Ge2SSe in P21/m, No. 11; GGA-PBE (remark: doubtful: it includes the strain energy of another functional's geometry); ΔHf: -0.24 eV per atom
Ge2BiSbTeSe4 in Cm, No. 8; PET-MAD-S 1.6 (machine-learned potential); ΔHf: -0.19 eV per atom
Heusler FeCo2Ge in Fm-3m; GGA-PBEsol; ΔHf: -0.19 eV per atom [observed: formation enthalpy -46.39 kJ/mol (powder, 298 K, high-temperature direct synthesis calorimetry)]
In2PAs in I-42d, No. 122; r²SCAN; ΔHf: -0.38 eV per atom
beta-Nb2N in P-31m; GGA-PBE (remark: doubtful: it includes the strain energy of another functional's geometry); ΔHf: -0.98 eV per atom [observed: formation enthalpy -255.6 kJ/mol (298.15 K, combustion bomb calorimetry)]
LiAgGa2Te4 in I-4, No. 82; PET-MAD-S 1.6+D3(BJ) (machine-learned potential); ΔHf: -0.54 eV per atom
SnGeS2Se2 in Pm; SevenNet-0 (machine-learned potential) (remark: doubtful: it includes the strain energy of another functional's geometry); ΔHf: -0.26 eV per atom
anticotunnite Na2S; GGA-PBEsol (remark: doubtful: it includes the strain energy of another functional's geometry); ΔHf: -1.04 eV per atom [observed: Na2S (Fm-3m): formation enthalpy -365 kJ/mol (298 K, thermochemical tables)]
In4SbP3 in P-43m, No. 215; MACE-MPA-0 (machine-learned potential); ΔHf: -0.17 eV per atom
NbTi3O8 in Cmmm, No. 65; SevenNet-l3i5 (machine-learned potential); ΔHf: -2.87 eV per atom
HfSiO4 in P63mc, No. 186; TPSS (remark: doubtful: it includes the strain energy of another functional's geometry); ΔHf: -3.12 eV per atom [observed: HfSiO4 (I41/amd): formation enthalpy -2050 kJ/mol (powder, 298 K, drop solution calorimetry)]
NiAl2 in P21/m, No. 11; optB88-vdW (remark: doubtful: it includes the strain energy of another functional's geometry); ΔHf: -0.31 eV per atom